First-principles data

Al₂CaSe₄ [I4̄] by PET-OMat-S (machine-learned potential) → shear modulus (Hill average) 8.66 GPa, Young's modulus (Hill average) 22.84 GPa, elastic constant C11 57.36 GPa, elastic constant C12 17.51 GPa, elastic constant C13 19.55 GPa, elastic constant C33 15.87 GPa
TiIrRhCd [F-43m] by HSE12 (remark: without LO-TO splitting) → top optical phonon 215 cm⁻¹
Nb3V2Cr [P2/m] by PBEsol → lattice constant a 4.361 Å, lattice constant b 3.097 Å, lattice constant c 6.985 Å, density 8.014 g/cm³, mean distance to the nearest neighbour 2.668 Å, mean distance from Cr to its 8 nearest neighbours 2.668 Å
Ba3Sr2N2S2 [Cm] by DD-RSH-CAM → calculated band gap 1.84 eV
MgSc2Ag [Fm-3m] by AM05 → energy of formation -0.13 eV per atom
AlBa₂BiO₆ [Fm3̄m] by HSEsol → calculated band gap 1.69 eV
Ga3NSb2 [Pmm2], on the lattice of Ga3NAs2 by HSE06 → calculated band gap 0.00 eV
cobalt metal (Co) [R3̄m] by r2SCAN → density 9.163 g/cm³, mean distance to the nearest neighbour 2.471 Å, lattice constant a 2.472 Å, lattice constant c 18.16 Å, mean distance from the Co site to its 12 nearest neighbours 2.472 Å [experiment: Co (α): density 8.9 g/cm³ (293 K)]
Ge₃SeTe₂ [C2/c] by LDA (remark: doubtful: it includes the strain energy of another functional's geometry) → energy of formation -0.08 eV per atom
AsSbSr [Cmcm] by PET-OMat-S (machine-learned potential) → volume 29.3 Å³ per atom
Hf₂PtSSe₃Te₂ [Cm], +3% (001) biaxial strain, out-of-plane dimension fixed by HSE06+D3(BJ) → calculated smallest direct gap 1.276 eV
CdHg3STe3 [R3m] by PBEsol → elastic constant C44 9.94 GPa, Poisson's ratio (Hill average) 0.369, longitudinal speed of sound in a polycrystal 2.877 km/s, transverse speed of sound in a polycrystal 1.312 km/s, elastic Debye temperature 138.6 K
FeGe₃La [I4mm], biaxially strained by -2.25% in the (001) plane by r²SCAN+SOC → volume 18.2 Å³ per atom [experiment: unstrained FeGe3La (I4mm): volume 19.01 Å³/atom (295 K, diffraction)]
Cd₃S₃TeZn [Pmm2] by HSE06 → highest zone-centre vibration of the computed cell 285.8 cm⁻¹, energy of mixing from Cd3ZnS4 and Cd3ZnTe4 in the Pmm2 structure 23.54 meV/atom
Cu2GeTe3 [Imm2], -2% biaxial strain in the (010) plane by PET-MAD-S 1.6 (machine-learned potential) → volume 26.2 Å³ per atom
AsPtY [P6̄m2] by rSCAN → volume 20.3 Å³ per atom